| Formula | Symmetry | Case | experiment | Theory | Remark | Result |
|---|---|---|---|---|---|---|
| ilmenite-type MnTiO3 | - | - | formation enthalpy -1355.6 kJ/mol (298 K) | rev-vdW-DF2 | - | formation energy -2.57 eV atom⁻¹ |
| K6Yb3P5S20 | C2/c | - | - | BLYP | - | calculated band gap 0.00 eV |
| B20 MnSi | - | - | formation enthalpy -60.2 kJ/mol, or -0.312 eV/atom | RPBE | - | formation energy -0.42 eV atom⁻¹ |
| natalyite (NaVSi2O6) | - | - | - | RPBE | - | stiffness matrix element C33 243 GPa; stiffness matrix element C44 59.9 GPa; stiffness matrix element C66 81.7 GPa |
| hexagonal lanthanum germanide La5Ge3 | P63/mcm | - | - | hybrid DFT (HSE06) | - | local spin moment on La 0.13 μ_B |
| strontianite (SrCO3) | - | - | formation enthalpy -1220.1 kJ/mol (298 K) | rev-vdW-DF2 | - | formation energy -2.42 eV atom⁻¹ |
| tetragonal rutile SnO2 | - | - | shear modulus 101.8 GPa (single crystal, average of measured elastic constants), Young's modulus 262 GPa (single crystal, Voigt-Reuss-Hill average of ultrasonic elastic constants), Poisson's ratio 0.29 (single crystal, Voigt-Reuss-Hill average of ultrasonic elastic constants), C11 261.7 GPa (single crystal), C12 177.2 GPa (single crystal), C13 155.5 GPa (cassiterite (rutile structure), 298 K) | revPBE+D3 | - | isotropic shear modulus 83.6 GPa; effective isotropic Young modulus Y 217 GPa; Poisson coefficient ν in the isotropic approximation 0.299; stiffness matrix element C11 215 GPa; stiffness matrix element C12 157 GPa; stiffness matrix element C13 133 GPa |
| orthorhombic cesium copper iodide Cs3Cu2I5 | Pnma | using the r2SCAN-rVV10 relaxed structure | band gap 3.8 eV (single crystal) | PBE0 | - | calculated direct gap Eg^dir 4.56 eV |
| orthorhombic EuF3 | - | - | a = 6.623, b = 7.018, c = 4.396 Å (293 K, X-ray diffraction, on the paper's own axes) | vdW-DF-cx | - | cell length a 6.626 angstrom; unit-cell edge length b 7.023 angstrom; lattice parameter c 4.372 angstrom |
| pyrite-type NiS2 | Pa-3 | - | - | AM05 | - | stiffness matrix element C33 168 GPa; stiffness matrix element C44 57.6 GPa; stiffness matrix element C66 57.6 GPa |
| orthorhombic cesium tin iodide CsSnI3 | Pnma | - | - | DFT (r2SCAN) | it relaxed far from the starting structure | formation energy -1.06 eV atom⁻¹ |
| cubic Mg2Sn | - | - | volume 25.73 Å³/atom (diffraction) | r2SCANh | - | average volume per atom 25.6 Å³/atom |
| Heusler Fe2MnSi | - | - | ordered moment 2.3 μB (L2_1 full Heusler, for Mn, neutron diffraction) | r2SCAN+rVV10 | - | local spin moment on Fe 0.87 μ_B; local spin moment on Mn 2.74 μ_B |
| trigonal Pb5Ge3O11 | P3 | - | C33 93 GPa (298 K, ultrasonic pulse superposition), C44 22.3 GPa (298 K, ultrasonic), C66 21.1 GPa (298 K, ultrasonic) | DFT-PBE | - | stiffness matrix element C33 64.7 GPa; stiffness matrix element C44 16.6 GPa; stiffness matrix element C66 18.3 GPa |
| rhombohedral Bi2Se3 | R-3m | - | formation enthalpy -145.5 kJ/mol, or -0.3016 eV/atom (298.15 K) | revPBE+D3 | - | formation energy -0.41 eV atom⁻¹ |
| trigonal Cs3Bi2I6Cl3 | P-3m1 | - | - | optB88-vdW | - | formation energy -1.24 eV atom⁻¹ |